First-principles data

| crystal | space group | system | measured | theory | remark | result |
|---|---|---|---|---|---|---|
| ZrWTi2Si4 | Pm | - | - | optPBE-vdW | - | energy of formation -0.51 eV/atom |
| ScCdAg2 | P4mm | - | - | GGA-PBEsol | - | bulk modulus 92 GPa |
| Sc2MnRu2Sn | C2/m | - | - | r²SCAN | - | density of states within about 0.4 eV of the Fermi level 0.369 states/eV per atom; spin polarisation near the Fermi level -6.03 %; highest zone-centre vibration of the computed cell 290.0 cm⁻¹; largest spin moment on one atom 3.755 μB; energy of mixing from Sc2Ru3Sn and Sc2Mn3Sn in the P-3m1 structure -58.08 meV/atom |
| L12 TaCo3 | - | +2.4% biaxial strain in (111), no Poisson relaxation | - | GGA-PBEsol | without LO-TO splitting | top optical phonon 249 cm-1 |
| MnSF | P3m1 | - | - | LDA | not the ground state | density of states within about 0.2 eV of the Fermi level 0.554 states/eV per atom; mean Fermi velocity 2.056 10⁵ m/s; spin polarisation near the Fermi level 58.97 %; largest spin moment on one atom 3.506 μB |
| Ba4Te3S | Pm-3m | - | - | HSE | - | energy of formation -2.06 eV/atom |
| Mo4Al | I4/m | - | - | PET-OMat-S (machine-learned potential) | - | energy of formation -0.11 eV/atom |
| BaSrAg4Ge2Si2 | Amm2 | +4.5% biaxial strain in (001), no Poisson relaxation | - | WC | - | density of states within about 0.2 eV of the Fermi level 0.360 states/eV per atom |
| NiAu8 | I4/mmm | - | - | EAM (force field) | - | elastic constant C44 48.67 GPa; Poisson's ratio (Hill average) 0.410; longitudinal speed of sound in a polycrystal 3.389 km/s; transverse speed of sound in a polycrystal 1.326 km/s; elastic Debye temperature 176.3 K |
| GeSSe | Cmmm | - | - | LDA | - | highest zone-centre vibration of the computed cell 423.1 cm⁻¹ |
| Ge5Si2C | P3m1 | - | - | GGA-PBEsol | without LO-TO splitting | top optical phonon 729 cm-1 |
| VWSi2C4 | P3m1 | at the lattice parameters of NbWSi2C4 | - | LDA | - | density of states within about 0.2 eV of the Fermi level 0.353 states/eV per atom |
| PtTe5 | Cmmm | at 1.5 gigapascals | - | r²SCAN | - | density of states within about 0.2 eV of the Fermi level 0.306 states/eV per atom |
| Fr2NaGaF6 | Fm-3m | - | - | HSE | - | lowest optical phonon at the zone centre (negative if imaginary) 61.33 cm⁻¹ |
| Ti2S | P-3m1 | - | - | PET-OMAD-S (machine-learned potential) | - | elastic constant C44 75.66 GPa; Poisson's ratio (Hill average) 0.272; longitudinal speed of sound in a polycrystal 6.815 km/s; transverse speed of sound in a polycrystal 3.814 km/s; elastic Debye temperature 506.2 K |
| BaCuBiSe3 | P21/m | - | - | PET-MAD-S 1.6 (machine-learned potential) | without LO-TO splitting | top optical phonon 179 cm-1 |
| MgAl2Se4 | I-4 | - | - | r²SCAN | - | lowest optical phonon at the zone centre (negative if imaginary) 84.58 cm⁻¹; mean electronic relative permittivity 4.923; long-wavelength refractive index (mean over directions) 2.219; birefringence (extraordinary less ordinary index) 0.035 |
| Ta4C3Si | Pmm2 | - | - | optB88-vdW | - | density of states within about 0.2 eV of the Fermi level 0.318 states/eV per atom |
| Nb2InB2 | Cmmm | - | - | r²SCAN | - | volume 13.8 Å³/atom |
| Li3BrICl | Cc | +1.5% biaxial strain in (100), no Poisson relaxation | - | r²SCAN | - | lowest optical phonon at the zone centre (negative if imaginary) 38.81 cm⁻¹; mean electronic relative permittivity 2.719; long-wavelength refractive index (mean over directions) 1.649 |
| Al3GaAsSb3 | Pmm2 | - | - | GGA-PBEsol | - | Vickers hardness (empirical estimate) 4.732 GPa; longitudinal speed of sound in a polycrystal 4.686 km/s; transverse speed of sound in a polycrystal 2.646 km/s; elastic Debye temperature 290.6 K |
| Ba2ZrSnO6 | Fm-3m | at 3 gigapascals | - | r²SCAN | - | lattice constant a 8.282 Å; density 6.788 g/cm³; mean distance to the nearest neighbour 2.235 Å; shortest distance from Sn to its first shell of neighbours 2.058 Å; longest distance from Sn to its first shell of neighbours 2.058 Å; change in volume -1.756 % |
| BaLaNi2Bi2 | P-3m1 | - | - | HISS | without LO-TO splitting | top optical phonon 172 cm-1 |
| SrCuSeF | P4/nmm | - | SrCuSeF (P4/nmm): optical gap = 2.8 eV (at an unstated temperature, by optical transmission, on a film) | HSE | - | calculated band gap 2.42 eV |
| WVRh6 | P-6m2 | - | - | GGA-PBEsol | - | calculated band gap 0.00 eV |
| Pb2SeTe | P4/nmm | +2.4% biaxial strain parallel to (001) | - | r²SCAN | - | mean in-plane stress, positive in tension 2.612 GPa |
| Fr2SnCl4 | I4/mmm | - | - | PET-MAD-S 1.6 (machine-learned potential) | - | elastic constant C44 7.46 GPa; Poisson's ratio (Hill average) 0.275; longitudinal speed of sound in a polycrystal 2.763 km/s; transverse speed of sound in a polycrystal 1.538 km/s; elastic Debye temperature 151.2 K |
| EuP2O4I | P4/mmm | - | - | GGA-PBEsol | - | lowest optical phonon at the zone centre (negative if imaginary) -456.8 cm⁻¹ |
| orthorhombic potassium cyanide | Pmmn | - | - | SCAN0 | - | calculated smallest direct gap 8.201 eV |
| LaGaSe2 | Pm | - | - | RPA@r2SCAN | doubtful: it includes the strain energy of another functional's geometry | energy of formation -1.54 eV/atom |
| Pd2Ag3 | R-3m | - | - | GGA-PBEsol | without LO-TO splitting | top optical phonon 202 cm-1 |
| CdHg2S2Se | R3m | - | - | GGA-PBEsol | - | energy of formation -0.32 eV/atom |